Ti₈CuRuRh₂ (I4/mmm, No. 139) by HSE06 → V/N 15.1 Å^3/atom
TaAgAl₂ (P4/mmm, No. 123) by PET-OMat-S (machine-learned potential) → V/N 16.8 Å^3/atom
WC-type hafnium monosulfide by PBEsol → V/N 16.6 Å^3/atom
AgCuAu2 (Pmm2) by r²SCAN → V/N 16.1 Å^3/atom
In₄NAs₂Bi (P3m1, No. 156) by PET-MAD-S 1.6 (machine-learned potential) → V/N 26.9 Å^3/atom
HfZr₃SeTe₇ (Pm, No. 6) by r²SCAN+D3(BJ) → V/N 30.3 Å^3/atom
Ca₂SiSe₄ (Ama2, No. 40) by PET-OMat-S (machine-learned potential) → V/N 26.7 Å^3/atom
Z-phase NbCrN by OFR2 → V/N 11.0 Å^3/atom [measured: volume 11.36 Å³/atom (diffraction)]
SrAl₂C₂ (P3̄m1, No. 164), (0001) biaxial strain, ε = +0.5% by r²SCAN → V/N 14.2 Å^3/atom
HfSn₂GeO₈ (Pmmm, No. 47) by PET-MAD-S 1.6 (machine-learned potential) → V/N 11.6 Å^3/atom
yttrium niobate (P2/c, No. 13), at a pressure of 2.5 GPa by r²SCAN → V/N 12.0 Å^3/atom [measured: YNbO4 (C2/c) at ambient pressure: volume 12.36 Å³/atom (diffraction)]
ordered Mg₀.₇₅Zn₀.₂₅O (Cmmm, No. 65) by MS-B86bl → V/N 9.7 Å^3/atom
8H-silicon carbide, -1.5% [0001] uniaxial strain by PET-MAD-S 1.6 (machine-learned potential) → V/N 10.2 Å^3/atom [measured: unstrained SiC (8-layer polytype, P63mc): volume 10.34 Å³/atom (diffraction)]
Cu₃Rh₄Ge₂ (P3̄m1, No. 164) by PBEsol → V/N 12.9 Å^3/atom
germania (Ima2, No. 46) by r²SCAN → V/N 19.2 Å^3/atom [measured: GeO2 (P42/mnm): volume 9.23 Å³/atom (diffraction)]
Ba₃MgO (Pm3̄m, No. 221) by PBEsol → V/N 33.2 Å^3/atom
Ta₄W₂Ti₃ (P3̄m1, No. 164) by EAM (force field) → V/N 17.5 Å^3/atom
rock salt quicklime, (110) biaxial strain, ε = -1% by LDA → V/N 13.0 Å^3/atom [measured: unstrained CaO (Fm-3m): volume 13.92 Å³/atom (298 K, diffraction)]
SnGe (Pmna), +1% uniaxial strain along [010] by r²SCAN+D3(BJ) → V/N 28.4 Å^3/atom
Hf₃Se₄Te₂ (C2/m, No. 12) by optB88-vdW → V/N 27.5 Å^3/atom
Ca2Cd3Se4Te (Cm), +1.5% uniaxial strain along [100] by optB88-vdW → V/N 26.3 Å^3/atom
Be₂Mg₂Se₃Te (R3m, No. 160), -2% [11̄00] uniaxial strain by MACE-MPA-0 (machine-learned potential) → V/N 23.2 Å^3/atom
Al₅PAsSb₃ (Imm2, No. 44), at a pressure of 3 GPa by r²SCAN → V/N 25.0 Å^3/atom
monosilane (I4̄3m, No. 217) by r²SCAN+D3(BJ) (remark: doubtful: two programs disagree under rev-vdW-DF2) → V/N 12.8 Å^3/atom